DFT results

[PET-OMat-S (machine-learned potential)] BCFe [P6₃mc, No. 186], (112̄0) in-plane biaxial strain of +0.5%: ΔE vs. the undeformed cell = 0.474 meV per atom, ⟨σ_∥⟩ (tension positive) = 1.891 GPa
[rSCAN] Mn₃NPd [Pm3̄m, No. 221], lattice fixed to that of Mn₃NiN: total magnetic moment per atom = 1.86 μB/atom
[SevenNet-l3i5 (machine-learned potential)] Rb2O6BrCl [Cm]: volume = 19.7 Å^3/atom
[MACE-MPA-0 (machine-learned potential)] ordered Ta₀.₅Nb₀.₅N [P6̄, No. 174]: single-crystal elastic constant C44 = 97.18 GPa
[PBEsol] chalcocyanite (CuO₄S): N(E) within ~0.4 eV of E_F = 0.260 states/eV per atom, spin polarization near the Fermi level = -51.72 %, largest on-site spin moment = 0.640 Bohr magnetons [lab value: ordered moment = 1 μB (for Cu, roughly, by neutron diffraction)]
[SCAN] dolomite-type B₂O₆SnSr [R3̄, No. 148], under biaxial strain of +3% in the (0001) plane, other dimensions fixed: calculated minimum direct energy gap = 4.152 eV
[PBEsol] Bi₂HfSb₄Sr [P4/mmm, No. 123], (001) in-plane biaxial strain of +1%: volume = 27.3 Å^3/atom
[PBEsol] stishovite (SiO2) [P42/mnm], -1.2% uniaxial strain along [110]: lowest zone-center optical phonon frequency (negative if imaginary) = 214.4 cm-1, average ε_∞ = 3.481 [lab value: unstrained SiO2 (amorphous): electronic permittivity = 2.15 (high-frequency dielectric constant)]